TiN: the TiN(001) surface with 1 Cl and 2 H added, and 1 N removed, structure b31aa1 was studied in r²SCAN, where its total energy change from the initial state equals -3.54 eV.
A (112̄1)-oriented surface of Ta₆N₂H [P3̄1m, trigonal] was studied in r²SCAN, where its surface formation energy equals 2.26 J m-2.
Within r²SCAN, neptunium trioxide (NpO₃) [I4/mcm, tetragonal] is found to have a net magnetic moment μ of 0.00 μB/atom.
As measured, BiOBr (P4/nmm) has a formation enthalpy of -297 kJ/mol. Within r2SCAN+rVV10, tetragonal bismuth oxybromide is found to have a formation energy from the elements of -1.29 eV atom⁻¹.
Lu2Pt [Pnma] was studied in r²SCAN, where its net magnetic moment μ equals 0.00 μB/atom.
Within VASP (RPBE), Os(0001) with a lattice strain of −1% (25 °C, 10 Pa) is found to have a min. ΔE_ex with the 2nd layer of 0.00 eV, an activation energy for O + H of 1.45 eV, a barrier for the reaction of OH with atomic hydrogen of 0.93 eV and a base-10 logarithm of the cleaning time in seconds of 11.0.
Ru: the Ru(0001) surface with 1 O, 2 Ru and 1 H added, structure de1c70 was studied in our DFT code (PBEsol), where its total energy change from the initial state equals 0.56 eV.
The (131) surface of LuNiSi3 [Cmmm] (no spin) was studied in r²SCAN, where its vacuum work function equals 4.29 eV.
Na₂TeBr₆ [R3̄, rhombohedral] was studied in rev-vdW-DF2, where its cell volume per atom equals 31.0 Å³/atom.
Experiment gives WO(PO4) (Pna21) a volume of 13.67 Å³/atom (diffraction). Within r²SCAN, WO(PO₄) [P4/n, tetragonal] is found to have a cell volume per atom of 11.4 Å³/atom.
The (112) surface of WNiP [Pnma] (no spin) was studied in r²SCAN, where its vacuum work function equals 4.69 eV.
Within HSE06+D3, CdBeSiTe₄ [I4̄, tetragonal] is found to have a formation energy from the elements of -0.23 eV atom⁻¹.